Computed values

With GGA-PBEsol, we obtain for AuAgCs<sub>6</sub>O<sub>2</sub> in P-6m2 an E<sub>form</sub> of -0.68 eV atom⁻¹.
With PET-OMat-S (machine-learned potential), we obtain for Fe<sub>2</sub>Cu<sub>3</sub>MnGe<sub>6</sub> in C2/m a polycrystalline transverse sound velocity of 2.620 km/s and a θ<sub>D</sub>^el of 352.2 K.
With HSE06 hybrid DFT, we obtain for the (10-10) surface of Y3NiIn2Ga3 in P-62m (6.1 Å film) an electron work function of 3.55 eV.
With r2SCAN meta-GGA, we obtain for Ni substituting for Si in Y5Si3 in P63/mcm (1 in 12) a density of states within about 0.4 eV of the Fermi energy of 0.643 states/eV per atom.
Experimentally, undoped ZnP2 (P41212) has a band gap of 2.14 eV (300 K, indirect absorption edge). Calculations on Sb substituting for P (site 1 of 2) in ZnP2 in Pna21 (1 in 16) with DSH yield a calculated widest DOS gap near the Fermi level E<sub>F</sub> of 1.720 eV and a calculated energy gap between occupied and unoccupied states of 1.720 eV.
Calculations on the (100) surface plane of Ni<sub>2</sub>PtCo in I4/mmm (9.0 Å thick) with r2SCAN meta-GGA yield a calculated bandgap of 0.00 eV.
With r2SCAN meta-GGA, we obtain for Cd substituting for Al (site 6 of 10) in AgAl5 in P3m1 (1 in 40) a ΔE<sub>sub</sub> of 0.75 eV.
Calculations on a slab model of the (010) surface of ZnBeS<sub>2</sub> (thickness ≈ 12 Å, indexed as {10-10} in the underlying hexagonal cell) with GGA-PBEsol yield an ionisation energy of 6.01 eV.
With DD-PBE0, we obtain for a Si substitutional on N (site 3 of 4) in ordered Y<sub>3</sub>Sc<sub>0.5</sub>In<sub>0.5</sub>N<sub>4</sub> in P2/m (substituted fraction x = 1/16) a calculated widest DOS gap near the Fermi level E<sub>F</sub> of 0.442 eV, a calculated energy gap between occupied and unoccupied states of 0.442 eV, a net spin magnetic moment per cell of 1 μB and a max. atomic spin moment m<sub>s</sub> of 0.230 μB.
With HSE06 hybrid DFT, we obtain for the neutral Au vacancy in Au<sub>2</sub>IrSc in P4/mmm (32-atom supercell, elemental reference states) (remark: doubtful: it includes the strain energy of another functional's geometry) an E<sub>form</sub> of 1.72 eV.
With optB88-vdW, we obtain for the (100) surface of BaMnCoP2 in I-4m2 (7.6 Å film) an electron work function of 3.38 eV.
Calculations on the (100) surface plane of FeAsO<sub>4</sub> in Pmn2<sub>1</sub> (11.6 Å thick) with r2SCAN meta-GGA (remark: not the ground state) yield an ionisation energy of 7.61 eV.
With PET-OMat-S (machine-learned potential), we obtain for CdCs<sub>2</sub>AsH in P2<sub>1</sub>/m a modulus of rigidity (Hill average) of 6.96 GPa, a VRH-averaged elastic modulus E of 17.81 GPa, a Voigt-Reuss-Hill Poisson ratio ν<sub>VRH</sub> of 0.279, a longitudinal wave velocity of the polycrystalline aggregate of 2.336 km/s, a polycrystalline transverse sound velocity of 1.294 km/s and a θ<sub>D</sub>^el of 129.6 K.
With r2SCAN meta-GGA, we obtain for the (100) surface plane of PtTi<sub>2</sub>ScN in I4/mcm (8.5 Å thick) a surface energy γ of 2.10 J m⁻².
Calculations on a Ti substitutional on Hf (site 1 of 2) in InHf<sub>2</sub>C in R3m (substituted fraction x = 1/14) with HISS yield a density of states within about 0.4 eV of the Fermi energy of 0.211 states/eV per atom.
With GGA-PBEsol, we obtain for Rh<sub>3</sub>Nb<sub>2</sub>Mg in P4/mmm a cell volume per atom of 15.2 A^3/atom.